Calculated properties

Compound & Space group & Case & Method & Remark & Result & expt. \\
\hline
NbZrBa2O6 & P4/mmm & - & r2SCAN meta-GGA & - & volume 14.3 Å³/atom & - \\
CaCuP & P63/mmc & -3% uniaxial strain along [0001] & DFT (PBEsol) & - & volume 17.5 Å³/atom & - \\
NbBiPb2O6 & P4/mmm & - & MACE-MPA-0 (machine-learned potential) & without LO-TO splitting & top optical phonon 690 cm-1 & - \\
L21 SnFeRu2 & - & - & DFT-LDA & - & volume 14.1 Å³/atom & volume 14.91 Å³/atom (diffraction) \\
Li4CSe6O & P31m & - & DFT (PBE) & - & density 3.924 g/cm³; mean distance to the nearest neighbour 2.194 Å; lattice constant a 5.962 Å; lattice constant c 7.278 Å; mean distance from the Se site to its first shell of neighbours 1.947 Å & - \\
PbSnS2 & R-3m & +1% biaxial strain in the (11-20) plane & DFT (PBEsol) & - & lattice constant c 20.38 Å; density 6.481 g/cm³; mean distance to the nearest neighbour 2.898 Å; shortest distance from S to its first shell of neighbours 2.881 Å; longest distance from S to its first shell of neighbours 2.974 Å; strain normal to the (11-20) plane -0.749 % & unstrained PbSnS2 (teallite, GeS type, Pnma): density 6.501 g/cm³ (298 K, X-ray diffraction) \\
TiO2 & Pnma & +2.25% shear deformation between [100] and [010] & DFT (PBEsol) & doubtful & mean electron mass 2.12 m_e & unstrained TiO2 (anatase, I41/amd): electron mass 1 m_e (approximate) \\
Al4Cu3LiO8 & C2 & - & DFT (PBE) & - & mean electron mass 0.64 m_e & - \\
SiSSe & P3m1 & - & DFT (PBEsol) & doubtful: it includes the strain energy of another functional's geometry & energy of formation -0.49 eV/atom & - \\
wurtzite AlN & P6_3mc & - & HSE06@PBE & - & computed smallest direct gap 5.602 eV & band gap 6.2 eV (2H, 300 K) \\
PdRuGe & P4/nmm & - & SevenNet-0 (machine-learned potential) & without LO-TO splitting & top optical phonon 255 cm-1 & - \\
half-Heusler SnNiZr & - & (001) in-plane biaxial strain of +1% & PET-MAD-S 1.6 (machine-learned potential) & - & energy relative to the unstrained cell 2.929 meV/atom; mean in-plane stress, positive in tension 2.457 GPa & - \\
WVN2 & Imm2 & - & DFT-LDA & - & density of states within about 0.2 eV of the Fermi level 0.510 states/eV per atom; mean Fermi velocity 3.952 10⁵ m/s & - \\
w-BN & - & - & DFT-LDA & - & bulk modulus 394 GPa & bulk modulus 400 GPa (wurtzite, 300 K) \\
SnSi11 & Pmm2 & - & DFT-LDA & doubtful: it includes the strain energy of another functional's geometry & energy of formation 0.06 eV/atom & - \\
chalcopyrite MgSiN2 & - & - & PBE0 & - & computed band gap 5.49 eV & MgSiN2 (Pna21): band gap 5.6 eV (X-ray emission and absorption) \\
hexagonal close-packed La & - & relaxed from hcp & rSCAN & - & volume 38.0 Å³/atom & La (Fm-3m): volume 37.03 Å³/atom (diffraction) \\
NiK2O2 & I4/mmm & (001) in-plane biaxial strain of -3.6% & HSE03 & - & computed band gap 3.13 eV & - \\
antiperovskite CdCNi3 & - & - & LAK & - & density of states within about 0.2 eV of the Fermi level 0.821 states/eV per atom & - \\
rock-salt NaF & - & (001) in-plane biaxial strain of -2% & r2SCAN meta-GGA & - & computed smallest direct gap 7.598 eV & unstrained NaF (rock-salt, Fm-3m): band gap 12.0 eV (approximate) \\
alpha-Al & - & - & DFT (PBE) & - & volume 16.5 Å³/atom & volume 16.41 Å³/atom (diffraction) \\
TiZr3O6Te2 & Pm & +1.6% equibiaxial strain in (010), other strain components zero & r2SCAN meta-GGA & - & computed band gap 0.15 eV & - \\
BiCs3 & Fm-3m & - & DFT (PBEsol) & - & density 5.200 g/cm³; mean distance to the nearest neighbour 3.979 Å; lattice constant a 9.190 Å; mean distance from the Cs site to its 8 nearest neighbours 3.979 Å & density 4.92 g/cm³ (β), a = 9.31 Å (powder, X-ray diffraction) \\
MoO3 & - & sheet & HSE06@PBE & - & ionization energy 9.58 eV & - \\